LaNi4Cu (space group P-6m2) (ε_[0001] = +0.5%, uniaxial) was studied in DFT (PBEsol), where its density of states within about 0.2 eV of the Fermi energy equals 0.955 states/eV per atom, its degree of spin polarisation around E_F equals -26.65 %, its largest local magnetic moment (spin contribution) equals 0.145 Bohr magnetons, its strain energy equals 0.264 meV/atom and its tension-positive uniaxial stress equals 1.008 GPa.
Within DFT (LDA), PbCdPF (space group P4/nmm) is found to have a directionally averaged hole effective mass (harmonic mean) of 0.537 m0.
Within MACE-MPA-0 (machine-learned potential), WMn (space group Pm-3m) is found to have a formation energy from the elements of 0.10 eV per atom.
Within DFT (PBE), CoNi2RhAl4 (space group Fmm2) (remark: doubtful: it includes the strain energy of another functional's geometry) is found to have an energy per atom referenced to the Pmmm atomic arrangement of 4.328 meV/atom.
Within DFT (PBEsol), L10 PtMn (+0.5% biaxial strain parallel to (110)) (remark: not the ground state) is found to have a density of states within about 0.2 eV of the Fermi energy of 0.615 states/eV per atom, a mean Fermi velocity ⟨v_F⟩ of 4.849 10⁵ m/s, a degree of spin polarisation around E_F of -5.48 %, a largest local magnetic moment (spin contribution) of 3.631 Bohr magnetons, a strain energy of 0.495 meV/atom and a mean biaxial stress (tension positive) of 1.294 GPa. In the lab, unstrained PtMn (P4/mmm) shows an ordered moment of 4.3 μB (powder, for Mn, 295 K, neutron diffraction).
GeSi2N4 (space group Pm) was studied in PBEsol0, where its calculated lowest direct band-gap energy E_dir equals 5.817 eV.
HfPbSi2O8 (space group Pmmm) was studied in SevenNet-l3i5 (machine-learned potential), where its lowest zone-center optical phonon frequency (negative if imaginary) equals -320.6 cm-1.
Within TPSS, WTi2VS8 (space group Cmm2) (+2.4% biaxial strain parallel to (001)) is found to have a density of states within about 0.4 eV of the Fermi energy of 0.611 states/eV per atom.
LaRhGe3 (space group I4mm) (-1.5% biaxial strain in the (110) plane) was studied in DFT (PBEsol), where its density of states within about 0.2 eV of the Fermi energy equals 0.340 states/eV per atom, its strain energy equals 5.418 meV/atom and its mean biaxial stress (tension positive) equals -2.907 GPa.
Within vdW-DF-C09, BaHg2CTe (space group P3m1) is found to have a formation energy from the elements of 0.08 eV per atom.
ScAl3N4 (space group P-43m) (in the GaAl3N4 lattice) was studied in DFT (r2SCAN), where its directionally averaged hole effective mass (harmonic mean) equals 1.832 m0.
Within PBE+D3(BJ), BaPbF4 (space group P4/nmm) is found to have an atomic volume of 17.8 Å³ per atom.